Calculated properties

Q: What does PET-OMAD-S (machine-learned potential) give for trigonal HgZnTe$_2$ in P3m1 (under biaxial strain of -1.5% in the (0001) plane)?
A: The V/N is 30.6 Å³ per atom.

Task: estimate the DFT-PBEsol result for PbCd3Se4 in R3m.
Answer: V/N 30.5 Å³ per atom

Q: What does SevenNet-0 (machine-learned potential) give for cubic Laves phase HfV$_2$ (under biaxial strain of +1% in the (001) plane)?
A: The V/N is 16.4 Å³ per atom.
As measured, unstrained HfV2 (Fd-3m) has a volume of 16.54 Å³/atom (diffraction).

Q: What does DFT-PBE give for monoclinic GeSiO$_4$ in C2 (+1.5% [100] uniaxial strain)?
A: The V/N is 16.0 Å³ per atom.

Task: estimate the DFT-HSE06 result for orthorhombic ThTe$_2$ in Pnma.
Answer: computed lowest direct band-gap energy E$_{dir}$ 0.612 eV

Task: estimate the DFT-r2SCAN result for tetragonal AlZn in P4/mmm.
Answer: E$_f$ 0.12 eV per atom

Task: estimate the DFT-r2SCAN result for SnSi2CGe2 in P3m1 (-3% uniaxial strain along [0001], other dimensions held).
Answer: strain energy per atom 12.77 meV atom⁻¹ and σ (uniaxial, tension positive) -7.009 GPa

Task: estimate the HSE03 result for orthorhombic Zn$_2$SSe in Amm2.
Answer: computed E$_g$ 0.42 eV

Q: What does DFT-PBEsol give for trigonal Al$_2$ScN$_3$ in P3m1 (+1.5% [1$\bar{1}$00] uniaxial strain)?
A: The effective mass of electrons is 0.82 mₑ.

Q: What does DFT-PBE give for PdNiAs in P-62m (+1.2% uniaxial strain along [11-20])?
A: The mean lateral strain ε$_{lat}$ is -0.469 %.

Q: What does DFT-r2SCAN give for VFe in Pm-3m (remark: doubtful)?
A: The V/N is 13.0 Å³ per atom.
In experiments on it, the volume is 12.32 Å³/atom (diffraction).

Task: estimate the optB86b-vdW result for BaSrZr2O6 in P4/mmm.
Answer: computed E$_g$ 3.28 eV

Q: What does DFT-r2SCAN give for monoclinic Ru$_2$NbVN$_4$ in Cm (under biaxial strain of +2.4% in the (001) plane)?
A: The V/N is 10.1 Å³ per atom.

Task: estimate the SevenNet-0 (machine-learned potential) result for chalcopyrite-type ZnSnSb$_2$ (under biaxial strain of -1.2% in the (001) plane).
Answer: V/N 32.4 Å³ per atom

Q: What does PET-OMAD-S (machine-learned potential) give for TaV₂WCN₃ in P3m1?
A: The V/N is 9.5 Å³ per atom.

Q: What does DFT-r2SCAN give for monoclinic RbKH$_4$N$_2$ in Pm (+0.75% [100] uniaxial strain)?
A: The effective mass of electrons is 0.44 mₑ.

Task: estimate the DFT-PBE result for monoclinic Si$_5$GeP$_8$ in Pm.
Answer: mean bond length between the P site and its 3 nearest neighbours 2.280 Å

Task: estimate the SevenNet-l3i5 (machine-learned potential) result for 2H-GaAs (at 0.5 GPa).
Answer: V/N 23.6 Å³ per atom
Experiment gives GaAs (F-43m) at ambient pressure a volume of 22.59 Å³/atom (diffraction).

Q: What does DFT-PBE give for monoclinic Sc$_4$YAlN$_6$ in C2?
A: The min. optical phonon freq. at Γ (imag. as negative) is 102.3 cm-1.

Q: What does DFT (LDA) give for Ir₂PtRuSi₄ in Pm, no. 6?
A: The V/N is 13.8 Å³ per atom.

Task: estimate the DFT-PBE result for hexagonal InScO$_3$ in P6$_3$/mmc.
Answer: V/N 13.1 Å³ per atom

Q: What does DFT (LDA) give for In3PAsSb in Pm (remark: doubtful: it includes the strain energy of another functional's geometry)?
A: The E$_f$ is -0.11 eV per atom.

Q: What does r²SCAN+D3(BJ) give for monoclinic W$_4$S$_3$Se$_4$Te in Cm (+0.8% [010] uniaxial strain)?
A: The d$_{max}$ from Te to its first coordination shell is 2.701 Å and the mean lateral strain ε$_{lat}$ is -0.152 %.

Q: What does r²SCAN+D4 give for tetragonal LiOH in P4/nmm (under biaxial strain of -1% in the (001) plane)?
A: The orientationally averaged effective hole mass (harmonic average) is 1.861 mₑ, the strain energy per atom is 0.611 meV atom⁻¹ and the mean in-plane normal stress in the tension-positive convention is -0.870 GPa.

Task: estimate the DFT-PBEsol result for a two-dimensional (2D) nanosheet of GeSe (biaxially strained in plane by +0.8%).
Answer: electron affinity χ 3.49 eV

Task: estimate the PBE+D3(BJ) result for orthorhombic AuAlSSe in Pmm2.
Answer: lattice constant a 3.910 Å, b-axis length 4.013 Å, c lattice constant 5.262 Å, density 6.737 g/cm^3 and mean nearest-neighbour (NN) spacing 2.513 Å

Task: estimate the PET-MAD-S 1.6 (machine-learned potential) result for rutile TiO$_2$ (+3% biaxial strain in (100), no Poisson relaxation) (remark: without LO-TO splitting).
Answer: highest Γ-point phonon frequency 727 cm-1
As measured, unstrained TiO2 (rutile, P42/mnm) has a highest zone-centre phonon of 24.78 THz (B2g mode, Raman scattering).

Task: estimate the HSE06@PBE result for monoclinic MgHfSi$_2$O$_7$ in C2 (+3% [010] uniaxial strain).
Answer: computed E$_g$ 6.47 eV

Q: What does r²SCAN0 give for tetragonal SnSiC$_2$ in P$\bar{4}$m2 (at the lattice parameters of GeSiC$_2$)?
A: The computed lowest direct band-gap energy E$_{dir}$ is 4.111 eV.

Task: estimate the DFT-r2SCAN result for Mg3FeCr8O16 in Cm.
Answer: net magnetic moment μ 0.14 Bohr magnetons per atom

Task: estimate the DFT-PBEsol result for hexagonal VNbCP in P$\bar{6}$m2 (-2.4% biaxial strain in (10$\bar{1}$0), no Poisson relaxation).
Answer: mean nearest-neighbour (NN) spacing 2.168 Å, shortest C–neighbor distance in the first coordination shell 2.038 Å and d$_{max}$ from C to its first coordination shell 2.183 Å

Task: estimate the DFT-PBE result for trigonal MgZnO$_2$ in P3m1.
Answer: density 4.114 g/cm^3, mean nearest-neighbour (NN) spacing 1.996 Å, lattice constant a 3.300 Å, c lattice constant 5.208 Å and shortest interatomic distance involving Zn 2.009 Å